Within SevenNet-l3i5+D3(BJ) (machine-learned potential), SnC3O8 (C2, No. 5) is found to have a volume of 9.7 Å³/atom.
Li2Ag2Sn2Sb3As (Fmm2) (-2.4% biaxial strain in the (100) plane) was studied in PET-OMat-S (machine-learned potential), where its volume equals 26.5 Å³/atom.
Within PBE, rocksalt zirconium nitride is found to have a volume of 12.1 Å³/atom. Experiment gives ZrN (Fm-3m) a volume of 11.99 Å³/atom (diffraction).
TiGeSi (F222, No. 22) (under uniaxial strain of -3% in the [100] direction) was studied in CHGNet 0.3.0 (machine-learned potential), where its volume equals 15.1 Å³/atom.
gallium(II) sulfide (I4/mcm, No. 140) (under 2 GPa pressure) was studied in LDA, where its volume equals 18.6 Å³/atom. As measured, GaS (P63/mmc) at ambient pressure has a volume of 21.57 Å³/atom (diffraction).
Pd2AuIn (Fm-3m, No. 225) (under 10 GPa pressure) was studied in LDA, where its volume equals 15.2 Å³/atom.
Within PBEsol, TaNb2P3 (Cm) is found to have a volume of 15.5 Å³/atom.
Within PBEsol, TaNb2CN2 (P-6m2, No. 187) is found to have a volume of 10.8 Å³/atom.
Within PBEsol, Ta2NbWC4 (P-6m2, No. 187) ((0001) in-plane biaxial strain of -3%) is found to have a volume of 10.5 Å³/atom.
wurtzite lithium chloride (under uniaxial strain of +1.6% in the [0001] direction) was studied in RPBE, where its volume equals 22.8 Å³/atom. In experiments on unstrained LiCl (Fm-3m), the volume is 17.00 Å³/atom (diffraction).
Within PBE, FeNiB2 (Amm2, No. 38) is found to have a volume of 8.0 Å³/atom.
InSbO4 (P-4m2) (at 2 GPa) was studied in PBEsol, where its volume equals 11.3 Å³/atom.
Within r2SCAN, RuMnCoSi (F-43m, No. 216) is found to have a volume of 11.9 Å³/atom.
ordered Ta0.5Nb0.5Si (R-3m, No. 166) was studied in PBEsol, where its volume equals 16.6 Å³/atom.
MgZn3O4 (I-42m) was studied in MACE-MPA-0 (machine-learned potential), where its volume equals 12.3 Å³/atom.
rutile VO2 (P42/mnm) (+1% biaxial strain in the (001) plane) was studied in PBEsol, where its volume equals 9.8 Å³/atom. Experimentally, unstrained VO2 (P42/mnm) has a volume of 9.77 Å³/atom (diffraction).